Crystal, Symmetry, Case, experiment, Functional, Remark, Result
TiRuO4, Cmmm, "(010) surface, 9.9 Å film", -, GGA-PBEsol, -, magnetization M 0.2 μ_B/atom
CuCaH3, "Pm-3m, cubic", "Ga_Cu, 1 in 8", -, GGA-PBEsol, -, electronic DOS in a window of about ±0.4 eV centered on the Fermi energy 0.065 states/eV per atom
Zn2CuIrLu4, "R-3m, rhombohedral", "(10-10) surface plane, 4.1 Å film", -, r²SCAN, -, electronic DOS in a window of about ±0.2 eV centered on the Fermi energy 0.765 states/eV per atom
InGaY2N4, "R-3m, rhombohedral", "(11-20) surface plane, 8.4 Å film", -, PET-OMat-S (machine-learned potential), -, surface formation energy 1.6 J/m2
YAg, "Pm-3m, cubic", -, volume 23.52 Å³/atom (diffraction), MACE-MPA-0 (machine-learned potential), -, mean atomic volume 24 Å3/atom
Sb2SSeTe, "R3m, rhombohedral", "isolated sheet, 3 layers", -, LDA, doubtful, ionisation energy 5.0 eV
BiSnSbTe4, "R3m, rhombohedral", -, -, HSEsol, "doubtful: the step to a band edge, which was taken from another method's bands, may not hold here", calculated energy band gap 0.4 eV
Si2CGe, "Pmn21, orthorhombic", "(100) surface plane, 6.7 Å film", -, GGA-PBE, -, avg. NN distance rNN 1.986 angstrom; extent of the slab's atomic coordinates along the surface normal 6.473 angstrom; shortest nearest-neighbor distance 1.791 angstrom